Computed values

[HSE06] orthorhombic Cd3Se2S (Cmc2_1, orthorhombic): calculated VBM–CBM gap = 1.8 eV
[r²SCAN+rVV10] tetragonal RbInTe2 (I4/mcm, tetragonal), (100) facet: γ_surf = 0.3 J/m2
[r²SCAN+U] tetragonal Zn3CoFe8O16 (P-4m2, tetragonal): r2SCAN+U BTE phonon MFP at 50% thermal conductivity accumulation at 300 K = 201.1 nm, four-phonon scattering fraction for heat-carrying modes at 300 K from the Boltzmann transport equation with r2SCAN+U = 4.0 %
[HSEsol] LHO pyrochlore (remark: without LO-TO splitting): highest Γ-point phonon frequency = 775 cm-1; vs observed: highest zone-centre phonon 755 cm⁻¹ (pyrochlore, powder, highest Raman-active mode, F2g, Raman spectroscopy)
[r²SCAN+U] cubic BaCu3O4 (Pm-3n, cubic): atomic volume = 13 Å³/atom; vs observed: BaCu3O4 (Cmmm): volume 14.80 Å³/atom (diffraction)
[r2SCAN] hexagonal ThMn2Co3 (P6/mmm, hexagonal): largest atom-resolved magnetic moment = 3.17 μB, saturation magnetization = 1.33 T, absolute DOS spin polarization at E_F = 66 %, FM stabilisation energy against the most favourable competing order = 54 meV per magnetic atom
[Meep, on r²SCAN+U] orthorhombic NiIrO4 (Cmmm, orthorhombic): ER of the wire-grid polarizer (WGP) at 248 nm = 12.7 dB, wire-grid polarizer transmittance at 248 nm = 54 %
[r²SCAN+rVV10] BiAsO4 (I41/a): calculated VBM–CBM gap = 3.5 eV
[r²SCAN+rVV10] monoclinic OsAsP (P2/m, monoclinic): ΔE_f = -0.4 eV per atom
[r2SCAN] orthorhombic Hf3GaO (Cmcm, orthorhombic): calculated VBM–CBM gap = 0.0 eV
[r²SCAN+rVV10] KCdAuSe2 (Cmme): crystal density = 6.14 g/cm³, decomposition energy ΔE_d (compound minus competing phases) = 21 meV/atom, cohesive energy of the solid = 3.06 eV per atom
[r2SCAN] Fe5Ni (Cmmm): plasma frequency anisotropy ω_p,mid/ω_p,max along the principal axes = 0.95, solar absorptance of a flat surface = 36 %, visible light transmission (VLT) at 10 nm film thickness = 24 %, −ε_1/ε_2 at 633 nm = 0.23, reflectance at 633 nm = 57 %, 633 nm reflectivity contrast between light polarizations = 3 points
[anisotropic Eliashberg theory in r²SCAN] Y3Ni6Ga2 (Im-3m): superconducting transition temperature from anisotropic Eliashberg theory with the r2SCAN functional = 0.4 K
[r²SCAN+rVV10] Cu2SiTe3 (Cc): LTC in the direction of easiest heat flow at 300 K from the phonon Boltzmann equation at the r2SCAN level = 7.20 W/mK
[r²SCAN+rVV10] CsSn2Bi2 (I4/mmm), (001) surface: workfunction = 2.3 eV
[Boltzmann equation in the hybrid HSE06, with Si's mass set to 72.6] γ-dinickel orthosilicate, temperature: 300, mass of: Si, mass: 72.6 (remark: without scattering by spins): direction-averaged lattice thermal conductivity κ_lat at 300 K from the HSE06 phonon BTE with one element's atomic mass altered = 27.52 W/mK, lattice thermal conductivity along the most conductive direction at 300 K from the Boltzmann transport equation (HSE06, atomic mass of one element changed) = 27.52 W/mK, smallest principal value of the HSE06 BTE lattice thermal conductivity tensor at 300 K with the mass of one element artificially altered = 27.52 W/mK, lattice thermal conductivity anisotropy ratio κ_max/κ_min at 300 K (BTE, HSE06, one element's mass changed) = 1.00, isotopically pure κ_lat at 300 K (orientational average, phonon BTE, HSE06, mass substitution on one element) = 28.10 W/mK, a-axis phonon thermal conductivity κ_ph at T = 300 K from HSE06 Boltzmann transport with one element's mass artificially changed = 27.52 W/mK